1. Sb₈Te₉ (R-3m): DFT (r2SCAN) bulk modulus 23 GPa
2. Ba₂In₂Bi₃ (C2/m): r2SCAN, from the Fermi surface mean plasma energy ħω_p 1.69 eV
3. TiW₃ (Immm): DFT (r2SCAN) net magnetization 0.00 μB per atom
4. Li₃Zn₂SbO₆ (C2/m): DFT (r2SCAN) r2SCAN high-frequency relative permittivity 3.58
5. aragonite-type PrBO₃: DFT (r2SCAN) mass per unit volume 5.51 g cm⁻³, energy above the convex hull of competing phases -93 meV/atom
6. KCaAg2Te4 (I4mm): r2SCAN+rVV10 shear elastic modulus 17 GPa, tensile modulus 44 GPa
7. Zr11VO24 (P1): DFT (r2SCAN) (remark: the magnetic order is undecided) largest local moment 0.75 μ_B, magnetization 0.03 T, energy advantage of parallel spin alignment over the best alternative arrangement 0.0 meV per magnetic atom
8. SrGa₂B₂O₇ (Cmcm): r2SCANh static dielectric constant 8.8
9. Zn₃Sb₂O₈ (P2₁/c): the Bethe-Salpeter equation for an X-ray absorption spectrum (on r2SCAN's bands) (remark: at one of O's 8 sites) X-ray absorption cross section at the first maximum of the oxygen K edge from the Bethe–Salpeter equation 1.70 Mb
10. Ca₃Zn (021) (Cmcm): DFT (r2SCAN) work function Φ 2.68 eV
11. Mg₂HgTe₃ (Cc): AMSET without the carriers' screening of phonons (r2SCAN's bands fitted to HSE06's, with spin-orbit coupling) relative contribution of polar optical phonons to hole scattering in the pure crystal at 600 K 96 %, ratio of the maximum p-type power factor along the best axis to the worst-axis power factor at the same carrier concentration (AMSET, 600 K) 1.2, maximum p-type power factor along the best axis at 600 K from AMSET 8.7 μW/(cm K²), p-type conductivity at p = 10¹⁹ cm⁻³ and 600 K (AMSET) 15 S/cm, μh (p = 10¹⁹ cm⁻³, 600 K, AMSET) 9 cm²/Vs
12. andalusite (Al₂SiO₅): DFT (r2SCAN) κL along a at 300 K (BTE, r2SCAN) 7.91 W/m·K, lattice thermal conductivity along the b axis at 300 K (BTE, r2SCAN) 13.01 W/m·K, lattice thermal conductivity along [001] at 300 K obtained by solving the BTE with r2SCAN force constants 14.84 W/m·K, MFP below which phonons contribute 50% of κ_lat at 300 K (r²SCAN, BTE) 51.6 nm, average lattice thermal conductivity κL at 300 K without isotope scattering (Boltzmann transport equation, r2SCAN) 11.99 W/m·K, τ_4ph⁻¹/τ_tot⁻¹ for heat-carrying modes (r2SCAN-BTE, T = 300 K) 5.7 %; vs experiment: thermal conductivity = 6.57 W/(m K) (polycrystal, 303 K, steady-state), thermal conductivity = 11 W/(m K) (andalusite, single crystal, 273 K, crystal orientation unknown)
13. Sr₂CuGa (Amm2): DFT (r2SCAN) shear elastic modulus 12 GPa, tensile modulus 33 GPa
14. CeVO₄F (Pnma): r2SCAN+U E_f -3.12 eV atom⁻¹
15. W₂SbAs₃O₁₂ (Pm): DFT (r2SCAN) net magnetization 0.00 μB per atom
16. Hf₂TiO₆ (Pbcn): hybrid DFT (HSE06) calculated band gap 5.14 eV